rhombohedral Ga₆InAs₆Sb (R3m) / SOGGA11-X / calculated smallest direct gap: 1.867 eV
hexagonal Mg₃S₂Se (P6₃mc), under 2 GPa / B3PW91 / calculated smallest direct gap: 4.479 eV / median energy of the optical transitions: 8.300 eV
monoclinic NiPS₃ (C2/m), +1% axial strain in the [100] direction / HSEsol / calculated smallest direct gap: 2.842 eV / largest spin moment on one atom: 1.477 μB; vs lab value: unstrained NiPS3 (monoclinic layered honeycomb, C2/m): ordered moment 1.05 μB (for Ni, quoted from earlier experiment); unstrained NiPS3 (monoclinic, C2/m): band gap 1.6 eV (approximate)
GaBP2 (P-4m2) / GW (G₀W₀@HSE06) / calculated smallest direct gap: 1.790 eV
In2GaAlN4 (Amm2) / HSE06 / calculated smallest direct gap: 1.803 eV
FrCsNaSb (P-3m1) / HSE06 / calculated smallest direct gap: 0.825 eV / shear modulus (Hill average): 5.98 GPa / Young's modulus (Hill average): 14.83 GPa / elastic constant C11: 22.87 GPa / elastic constant C12: 8.12 GPa / elastic constant C13: 6.91 GPa
C3Se8 (P-1), at 2 GPa / LDA / calculated smallest direct gap: 0.985 eV
InGa3AsBi3 (Amm2), on the lattice of InGa3AsSb3 / MN15 (remark: doubtful: the k-mesh, or the interpolation on it, may be too coarse) / calculated smallest direct gap: 0.945 eV